Q: What does r2SCAN+U give for BiFeO3 [P31c]?
A: The volume is 13.3 Å³/atom.
Measurements on BiFeO3 (R3c) find a volume of 12.40 Å³/atom (10 K, diffraction).

Q: What does r²SCAN give for Al3CuNi2Sc3 [P-6]?
A: The shear modulus is 41 GPa.

Q: What does HSE give for SrBeO4H4 [P21]?
A: The theoretical least direct gap is 6.68 eV.

Task: estimate the r²SCAN result for Os2SrSi2 [I4/mmm].
Answer: density 9.56 g/cm³, cohesive energy 6.00 eV/atom and states at Fermi level 0.43 per eV per atom

Q: What does r2SCAN+rVV10 give for Ag2PS3 [P312]?
A: The magnetic moment is 0.00 μB/atom.

Task: estimate the r2SCAN+rVV10 result for NbI4Cl [I4].
Answer: formation energy -0.68 eV/atom

Q: What does GGA-PBE give for Be3Os [Pmmn] (ISPIN = 1)?
A: The volume is 9.4 Å³/atom.

Task: estimate the HSE result for TcO5S [C2/c].
Answer: magnetic moment 0.00 μB/atom

Task: estimate the r2SCAN+rVV10 result for SnNa2GeSe4 [P2/m].
Answer: formation energy -0.72 eV/atom

Task: estimate the r²SCAN result for Pt2CeO6 [P-31m].
Answer: density 9.08 g/cm³, energy above competing phases 43 meV/atom and cohesive energy 5.21 eV/atom

Task: estimate the r²SCAN result for Tc2ZnO6 [P42/mnm].
Answer: volume 10.8 Å³/atom

Task: estimate the r²SCAN result for Ir2Eu2Si [C2/c].
Answer: shear modulus 35 GPa and Young's modulus 93 GPa

Q: What does r2SCAN+rVV10 give for AlSCl [R3m]?
A: The formation energy is -1.47 eV/atom.

Task: estimate the r2SCAN+D4 result for SeOBr2 [P-1].
Answer: volume 27.8 Å³/atom

Task: estimate the a Pourbaix diagram (r2SCAN, with tabulated energies of ions and oxides) result for Pd3TlSe5 [P31m].
Answer: share of its atoms other than O and H that dissolve or leave as gas at pH 1 and 0.8 V 67 %, volume of the solids with oxygen that it turns into at pH 1 and 0.8 V, over its own 0.4 and driving force to decompose in water at pH 1 and 0.8 V 0.25 eV per atom

Q: What does r²SCAN give for OsKSbO6 [Imma]?
A: The density is 5.65 g/cm³, the energy above competing phases is 33 meV/atom, the cohesive energy is 4.62 eV/atom and the states at Fermi level is 0.09 per eV per atom.

Q: What does r²SCAN give for NiNbMg2B4 [R-3m]?
A: The theoretical band gap is 0.00 eV.

Q: What does r²SCAN give for VKF6 [Fm-3m]?
A: The theoretical least direct gap is 3.76 eV.

Task: estimate the r2SCAN+rVV10 result for Ni2MnSe4 [C2/m].
Answer: magnetic moment 0.29 μB/atom

Task: estimate the HSE result for GaCsO2 [Fd-3m].
Answer: theoretical band gap 4.78 eV

Task: estimate the r2SCAN+rVV10 result for BaSeF [P21/c].
Answer: formation energy -2.85 eV/atom

Task: estimate the G0W0@HSE06 result for CdVF4 [I41md] (start: HSE06).
Answer: band gap by G0W0 from HSE06 3.43 eV, least direct gap within one spin by G0W0 from HSE06 3.43 eV, splitting of the conduction edge between the spins by G0W0 from HSE06 0.13 eV and splitting of the valence edge between the spins by G0W0 from HSE06 5.31 eV

Task: estimate the GGA-PBE result for CuGdBaTe3 [Cmcm].
Answer: formation energy -1.27 eV/atom

Task: estimate the r²SCAN result for Ti4NbMoAl2 [I4/mmm].
Answer: magnetic moment 0.00 μB/atom